crystal	space group	system	experiment	theory	volume per atom [Å3/atom]
cubic Li4GeSe4	P-43m	-	-	HSEsol	20.6
BeB5P3	R3m	-	-	PBE	10.3
changchengite (BiIrS)	-	-	-	r²SCAN+D4	19.5
hexagonal Li5ZnGeAs	P-6m2	non-spin-polarized	-	r²SCAN	16.0
rhombohedral Rb3TeBr	R3c	-	-	r²SCAN+rVV10	50.4
HBO	Pca21	-	-	r²SCAN	8.5
hexagonal LaI	P-6m2	-	LaI (P63/mmc): volume = 32.46 Å³/atom (diffraction)	r²SCAN+rVV10	33.6
cubic TiPd2Cd	Fm-3m	-	-	r²SCAN	16.1
rhombohedral Al2(CN2)3	R-3c	-	-	r²SCAN	10.6
rhombohedral ScZn3P3	R3m	-	-	r²SCAN+rVV10	18.0
triclinic Sn2TaO2F5	P-1	non-spin-polarized	-	r²SCAN+rVV10	17.4
cubic LiMgPtSb	F-43m	-	-	PBE	17.8